Simulation summary

| formula | symmetry | functional | computed VBM–CBM gap [eV] | expt. |
|---|---|---|---|---|
| YLuO₃ | P3m1 | an optimally tuned hybrid with spin-orbit coupling | 6.5 | - |
| SnTi₇Pb₂₄O₄₀ | P1 | r2SCANh | 3.5 | - |
| Nb₂Se₉ | P1̄ | HSE06 hybrid DFT | 1.5 | - |
| Li₂Cs₂As | R3̄m | r2SCAN+rVV10 | 0.0 | - |
| Ta₁₂LuGd₃O₃₆ | Cm | HSE06 hybrid DFT | 4.9 | - |
| NbO₂F | Cc | HSE06 hybrid DFT | 4.0 | NbO2F (alloy, Pm-3m): band gap 3.2 eV |
| Sr2MgTeO6 | C2/m | HSE06+D3 | 5.0 | - |
| β-Li3TaO4 | C2/c | HSE06 hybrid DFT | 6.3 | smallest direct gap 4.85 eV (diffuse reflectance) |
| Ti₅AuN₄ | P6₃/mmc | r2SCAN meta-GGA | 0.0 | - |
| Cu₃La₃Sb₄ | I4̄3d | HSE06 hybrid DFT | 0.5 | - |
| CuYOSe | P4/nmm | HSEsol | 2.5 | optical gap 2.58 eV (tetragonal, powder, direct, diffuse reflection) |
| WMgO₄ | C2/m | r2SCAN meta-GGA | 4.8 | WMgO4 (wolframite, monoclinic, P2/c): band gap 4.06 eV |
| SnZrTe₄ | Cmc2₁ | HSE06 hybrid DFT | 0.6 | - |
| 2H-WTe2 | P63/mmc | HSE06 hybrid DFT | 1.3 | WTe2 (1T' monolayer, Pmn21): band gap 0.06 eV (monolayer, film, doped, ARPES) |
| NaMgBO3 | C2/c | HSE06 hybrid DFT | 5.7 | - |
| Cd2SeS | P3m1 | DD-RSH-CAM with spin-orbit coupling | 2.1 | - |
| Ga₂₆AuAs₂₇ | F4̄3m | HSE06 hybrid DFT | 0.0 | - |
| NiZn₃Hg₈Te₁₂ | P1 | HSE06 hybrid DFT | 0.7 | - |
| TiScNaO₄ | Pmc2₁ | r2SCAN meta-GGA | 3.0 | - |
| Ga₅CoHf | P4/mmm | r2SCAN meta-GGA | 0.0 | - |
| InSiS₃ | R3̄ | HSE06 hybrid DFT | 2.5 | - |
| VAl₃₁O₄₈ | R3 | r2SCAN meta-GGA | 1.2 | - |
| W₃TiCs₂O₁₂ | R3̄m | DD-RSH-CAM with spin-orbit coupling | 4.5 | CsTi0.5W1.5O6 (alloy, Fd-3m): band gap 3.5 eV (diffuse reflectance) |
| TiSrO₃ | P6₃/mmc | HSE06 hybrid DFT | 3.3 | TiSrO3 (perovskite, Pm-3m): band gap 3.27 eV |
| cubic MgPb₂TeO₆ | - | HSE06 hybrid DFT | 4.2 | - |
| defect chalcopyrite HgIn2Te4 | I-4 | G0W0 with spin-orbit coupling | 1.2 | band gap 0.86 eV (defect chalcopyrite, 298 K, structure assignment uncertain) |
| Sc2Ge2O7 | P21/m | r2SCAN+rVV10 | 4.2 | - |
| AuLiS | Fddd | G0W0 with spin-orbit coupling | 2.1 | - |
| tetragonal Cd₃P₂ | - | HSE06 hybrid DFT | 0.7 | band gap 0.5 eV |
| ZrBaO₃ | P6₃/mmc | DD-r2SCANH with spin-orbit coupling | 5.6 | ZrBaO3 (cubic perovskite, Pm-3m): band gap 5.3 eV |
| CaFe2O4-type In₂SrO₄ | - | HSE06 hybrid DFT | 3.5 | band gap 3.6 eV (tunnel structure) |
| δ-phase Hf₃Lu₄O₁₂ | - | HSE06 hybrid DFT | 6.0 | - |